PtCoO2 (space group R-3m); GGA-PBE (remark: doubtful: the average over energy may be far from the value at the Fermi level itself, and can even change the other way); DOS within ~0.4 eV of E<sub>F</sub> 0.294 states/eV per atom
intermetallic Li<sub>11</sub>Mg (space group P-6m2), Cd at the Li position (site 4 of 6), 1/44 substitution; GGA-PBEsol; DOS within ~0.4 eV of E<sub>F</sub> 0.439 states/eV per atom
(11-20) CuPt-type GaAs<sub>0.5</sub>Sb<sub>0.5</sub> surface, 4.2-Å-thick slab; GGA-PBEsol; IP 5.1 eV
TaNb5N6 (space group R32), Bi substituting for Nb (site 1 of 3), 20% Bi; GGA-PBEsol; DOS within ~0.4 eV of E<sub>F</sub> 0.321 states/eV per atom
SnGe2SiO8 (space group Pmmm); MACE-MPA-0+D3(BJ) (machine-learned potential); volume per atom 10 Å³/atom
InGa<sub>3</sub>Se<sub>3</sub>S (space group P3m1), P at the Se position (site 1 of 3), 1/12 substitution; HSE; calculated largest eigenvalue gap in the neighborhood of the Fermi level 1.032 eV; calculated ε(lowest unoccupied) − ε(highest occupied) 0.000 eV
K<sub>2</sub>SiF<sub>6</sub>, film with its surfaces parallel to the (110) planes, approx. thickness 12 Å, Br instead of the outermost F; GGA-PBE; calculated band gap E<sub>g</sub> 1.6 eV
chalcopyrite MgGeP<sub>2</sub>; HSE06+D3(BJ); calculated band gap E<sub>g</sub> 2.1 eV [lab value: MgGeP2 (sphalerite, F-43m): band gap = 2.0 eV]
intermetallic Au<sub>5</sub>CoSn<sub>6</sub> (space group P-3m1), neutral vacant Au site (site 3 of 3), 36-atom supercell; GGA-PBEsol; DOS within ~0.4 eV of E<sub>F</sub> 0.461 states/eV per atom
FeCoB2 (space group Amm2), (010) surface, 7.2 Å film; GGA-PBE; surface energy γ 3.2 J/m²
TiS<sub>2</sub> (titanium sulfide) (space group P-3m1); PBE+D3(BJ); unit-cell parameter a 3.356 Å; c lattice constant 5.513 Å; density 3.459 g/cm^3; mean NN distance 2.408 Å; average interlayer spacing 5.513 Å [lab value: a = 3.41 Å (CdI2 type), density = 3.22 g/cm³ (hexagonal)]
pyrite-type SnO<sub>2</sub> (space group Pa-3); HSE06@PBE; calculated smallest direct gap 2.621 eV [lab value: SnO2 (rutile, P42/mnm): band gap = 3.7 eV (0 K)]
Na<sub>4</sub>OBr<sub>2</sub> (space group I4/mmm); GGA-PBE; calculated smallest direct gap 2.067 eV
(11-20) Si<sub>2</sub>CGe surface (space group P3m1), 8.5-Å-thick slab; r²SCAN (remark: doubtful); DOS within ~0.2 eV of E<sub>F</sub> 0.117 states/eV per atom
rhombohedral WS<sub>2</sub>, two-dimensional structure, 1L nanosheet; optB88-vdW (remark: doubtful: it includes the strain energy of another functional's geometry); heat of formation -1.0 eV atom⁻¹
SnGe7 (space group Pmm2), Sb substituting for Sn, 1 in 4; rev-vdW-DF2 (remark: doubtful: it includes the strain energy of another functional's geometry); substitution energy 0.3 eV
In3PAs2 (space group I-4m2), (100) surface, 4.3 Å film; r²SCAN; EA 3.5 eV
(001) B1 BaSe surface, 9.9-Å-thick slab; GGA-PBEsol; surface energy γ 0.3 J/m²
(111) Au surface, 12.0-Å-thick slab; GGA-PBE; surface energy γ 0.7 J/m² [lab value: Au (fcc, Fm-3m): mean surface energy = 1.4 J/m² (solid surface tension)]
(100) ordered Ta<sub>0.5</sub>Nb<sub>0.5</sub>N surface (space group Imm2), 8.7-Å-thick slab; LDA; DOS within ~0.2 eV of E<sub>F</sub> 0.530 states/eV per atom
orthorhombic GeS, two-dimensional structure, number of layers: 3; rev-vdW-DF2; EA 3.8 eV [lab value: GeS (Pnma): electron affinity = 4.11 eV (photoemission ionisation energy minus band gap)]
ferroelectric LiTaO3 (space group R3c), (11-20) surface, 7.7 Å film; HSE06@PBE; calculated smallest direct gap 4.947 eV [lab value: bulk LiTaO3 (R3c): smallest direct gap = 4.9 eV (298 K)]
(100) TiSi2-type TiGe<sub>2</sub> surface, 3.7-Å-thick slab; GGA-PBEsol; mean NN distance 2.519 Å; geometric slab thickness excluding atomic radii 2.389 Å; separation of the closest pair of atoms 2.446 Å
rock-salt HfN (space group Fm-3m), (001) surface, 18.2 Å film; r2SCAN+D3(BJ)-ATM; surface energy γ 1.8 J/m²